formula; space group; case; method; cell volume per atom [Å3/atom]; experimental value
LaLuO₃ (lanthanum lutetium oxide); Pnma; -; DFT (PBE); 15; -
GaB7N8; Imm2; -; GFN1-xTB (tight binding); 10; -
rutile GeO2; P42/mnm; -; rigid-ion Morse (force field); 9; volume 9.20 Å³/atom (diffraction)
Ru-Ir-Pt-Ni compound RuIrPtNi; Pmmm; -; DFT (PBE); 14; -
VSn₂S₄Se₂; P3m1; -; PBE+D3(BJ); 22; -
BiSb₅Se₆; P3m1; -; PBE+D3(BJ); 27; -
wurtzite CdSe; P63mc; -; DFT (PBEsol); 28; volume 28.05 Å³/atom (diffraction)
ordered ZnSe₀.₅Te₀.₅; P3m1; -; MACE-MPA-0 (machine-learned potential); 27; -
La2RuAlO6; R-3; -; DFT (PBEsol); 12; -
dhcp Al; -; -; DFT (PBE); 17; Al (Fm-3m): volume 16.60 Å³/atom (diffraction)
Hf-Fe-Ni compound Hf₉Fe₈Ni₃; I4/m; -; DFT (PBE); 15; -
ordered Hf₀.₅Zr₀.₅O₂; Cmmm; uniaxial [100] strain of +1%; PET-MAD-S 1.6 (machine-learned potential); 13; -
ordered Si₀.₅Sn₀.₅; I4̄m2; -; DFT (PBEsol); 21; -
Y2Mn2O7; Fd-3m; -0.75% biaxial strain in the (001) plane; SevenNet-l3i5 (machine-learned potential); 11; unstrained Y2Mn2O7 (Fd-3m): volume 11.03 Å³/atom (diffraction)
BeCdNCl; P3m1; -; PET-OMAD-S (machine-learned potential); 17; -
BAl2P2As; Imm2; -; DFT (PBE); 18; -
ordered Hg₀.₇₅Zn₀.₂₅Se₀.₅Te₀.₂₅S₀.₂₅; Pm; +1% equibiaxial strain in (001); MACE-MPA-0 (machine-learned potential); 30; -
InNO4; P3221; -; DFT (PBE); 10; -
CdSnO₃ (cadmium tin oxide); R32; -; MACE-MPA-0 (machine-learned potential); 13; -
Ni-Ag-Cu-In compound NiAgCuIn; Pmmm; -; AM05; 14; -
ordered In₀.₅Ga₀.₅As; R3̄m; -1.6% equibiaxial strain in (0001); PBE+D4; 21; -
Ni-Cu-In compound NiCuIn; P3m1; -; DFT (PBEsol); 14; -
PbGe₅ (lead germanide); C2/m; uniaxial [100] strain of -1.5%; PET-MAD-S 1.6 (machine-learned potential); 26; -
hexagonal-diamond Ge; P6₃/mmc; -; GFN1-xTB (tight binding); 24; Ge (Fd-3m): volume 22.63 Å³/atom (diffraction)